Within optB86b-vdW, ordered PbTe0.25Se0.75 (space group Pm-3m) is found to have a volume per atom of 30.5 Å³ per atom.
Mg6O5S (space group P2/m) (uniaxial [010] strain of -2.25%, laterally clamped) was studied in LDA, where its CBM effective mass equals 0.31 m0.
Within PBE, ordered Ge0.5Si0.5O2 (space group Cmmm) (in the TiSiO4 lattice) is found to have an average nearest-neighbor distance of 1.850 Å and an average Ge-site bond length (6 nearest neighbors) of 1.932 Å.
Within PBE+D3, BaSi2 (space group P6/mmm) is found to have a volume per atom of 24.5 Å³ per atom. As measured, it has a volume of 26.87 Å³/atom (diffraction).
Within PBEsol, LiNbO3 (space group C2/m) is found to have a volume per atom of 12.0 Å³ per atom. Measurements on LiNbO3 (R3c) find a volume of 10.61 Å³/atom (293 K, diffraction).
TaPtTe4 (space group P2/m) was studied in r2SCAN+rVV10, where its density of electronic states g(E) within roughly 0.2 eV on either side of the Fermi level equals 0.565 states/eV per atom.
Al2SbBi (space group P-4m2) was studied in rev-vdW-DF2, where its volume per atom equals 31.9 Å³ per atom.
Pt2SSe (space group P-6m2) (on the lattice of Ni2SSe) was studied in PBEsol (remark: without LO-TO splitting), where its ω_max(Γ) equals 310 cm^-1.
Within PBE, ScHf5 (space group P-62m) (pressure: 4 GPa) is found to have a volume per atom of 21.7 Å³ per atom.
MoP (space group P-6m2) (+2.4% biaxial strain parallel to (0001), zero out-of-plane strain) was studied in AM05, where its density of electronic states g(E) within roughly 0.2 eV on either side of the Fermi level equals 0.444 states/eV per atom and its mean Fermi speed equals 5.636 10⁵ m/s.
InGa3As4 (space group R3m) was studied in MACE-MPA-0 (machine-learned potential), where its heat of formation equals -0.30 eV atom⁻¹.
Within MACE-MPA-0 (machine-learned potential), BaNi2AsSb (space group I4mm) (under uniaxial strain of +4.5% in the [001] direction) is found to have a volume per atom of 22.3 Å³ per atom.
Within LDA, Zr5SSe9 (space group P3m1) (remark: doubtful: the gap is so narrow that the bands may be crossed or inverted) is found to have a theoretical smallest direct gap of 0.745 eV.
Within LDA, KMgHBr2 (space group Pmmm) is found to have a theoretical smallest direct gap of 4.343 eV.
Fe2PtNi9 (space group P4/mmm) (+4.5% biaxial strain parallel to (100), zero out-of-plane strain) was studied in PBEsol, where its density of electronic states g(E) within roughly 0.4 eV on either side of the Fermi level equals 1.158 states/eV per atom, its spin polarization near E_F equals -55.83 %, its maximum atom-resolved spin moment equals 2.919 μ_B, its total energy per atom referenced to zero strain equals 59.56 meV atom⁻¹ and its mean in-plane stress (negative in compression) equals 17.38 GPa.
SnPtS4 (space group P2/m) was studied in PBE+D3(BJ), where its theoretical smallest direct gap equals 1.100 eV.